Calculated properties

[HSE06+D3(BJ)] triclinic C20H16Cl4Cu4As4 [No. 2]: volume = 13 Å³ per atom
[SevenNet-0 (machine-learned potential)] monoclinic Ba2GeO4 [No. 14]: volume = 18 Å³ per atom
[DFT (PBEsol)] C54 Al2Ru: volume = 14 Å³ per atom
[HSE06+D3] In2GaSe2S [P3m1], at 1.5 GPa: volume = 26 Å³ per atom
[DFT (r2SCAN)] monoclinic In3AsS3 [No. 8]: volume = 28 Å³ per atom
[WC] Ag3VO4 [P-43m]: volume = 15 Å³ per atom [experiment: Ag3VO4 (C2/c): volume = 14.58 Å³/atom (100 K, diffraction)]
[DFT (PBEsol)] hexagonal MoBaSe3 [No. 194]: volume = 25 Å³ per atom
[DFT (PBEsol)] monoclinic Al3BNP3 [No. 8], (010) in-plane biaxial strain of +2%: volume = 16 Å³ per atom
[DFT (r2SCAN)] orthorhombic Zn7S3Se4 [No. 44], (001) in-plane biaxial strain of -0.5%: volume = 21 Å³ per atom
[DFT (r2SCAN)] oP10-FeB4, (001) in-plane biaxial strain of -1.5%: volume = 7 Å³ per atom [experiment: unstrained FeB4 (Pnnm): volume = 7.28 Å³/atom (diffraction)]
[rVV10] cubic C4H12Br4FeAs [No. 216], under 3 GPa: volume = 13 Å³ per atom
[EAM (force field)] AgAl4 [R-3m], -1.2% uniaxial strain along [1-100]: volume = 17 Å³ per atom